First-principles data

According to DFT-PBEsol, In3GaO6 [R3] (+1.5% biaxial strain in the (0001) plane) has a volume of 12.0 Å³ per atom. According to PBE+D3, KRbAu2O4 [Amm2] (remark: doubtful: it relaxed to a cell whose proportions differ from the given one's by over 8%) has a volume of 19.9 Å³ per atom. According to PET-MAD-S 1.6 (machine-learned potential), TiHfSi₂ [Cmmm] has a volume of 16.0 Å³ per atom. At the r2SCAN+rVV10 level, gallium(II) sulfide [R3̄m] ((0001) in-plane biaxial strain of +2.4%) shows a volume of 22.3 Å³ per atom. When unstrained GaS (P63/mmc) is measured, the volume is 21.57 Å³/atom (diffraction). According to PBE+D3, wurtzite indium antimonide [P6₃mc] (+2.4% [11̄00] uniaxial strain) has a volume of 36.3 Å³ per atom. As measured, unstrained InSb (F-43m) has a volume of 33.85 Å³/atom (diffraction). According to DFT-PBE, δ-MoN [P63mc] has a volume of 10.1 Å³ per atom. Experiment gives MoN (P63mc) a volume of 10.01 Å³/atom (diffraction). At the PET-MAD-S 1.6+D3(BJ) (machine-learned potential) level, Zn₃HgS₄ [Pm] shows a volume of 20.7 Å³ per atom. According to DFT-PBE, rock-salt SnTe [Fm-3m] (at 1.5 GPa) has a volume of 31.5 Å³ per atom. As measured, SnTe (Fm-3m) at ambient pressure has a volume of 31.11 Å³/atom (diffraction). According to PBE+U, CoCuCsF₆ [Imma] has a volume of 15.7 Å³ per atom. According to DFT-PBE, Zn₃NaB [P6/mmm] (at 6 GPa) has a volume of 14.2 Å³ per atom. According to DFT-PBEsol, SrSe₂ [I4/mmm] has a volume of 28.8 Å³ per atom. At the DFT (LDA) level, Pb₃Ge [C2/m] shows a volume of 26.2 Å³ per atom. At the DFT (r2SCAN) level, Pd2Si [P-62m] (-2.4% uniaxial strain along [1-100]) shows a volume of 14.1 Å³ per atom. In experiments on unstrained Pd2Si (P-62m), the volume is 13.94 Å³/atom (diffraction). According to PET-OMAD-S+D3(BJ) (machine-learned potential), NbLi₄KO₅ [P1̄] ((001) in-plane biaxial strain of -1.5%) has a volume of 10.1 Å³ per atom. At the DFT-PBE level, matlockite-type BaFCl shows a volume of 24.0 Å³ per atom. When it is measured, the volume is 23.56 Å³/atom (diffraction). At the DFT-PBEsol level, NbPb₂ScO₆ [Pmm2] (+0.8% [010] uniaxial strain) shows a volume of 13.7 Å³ per atom.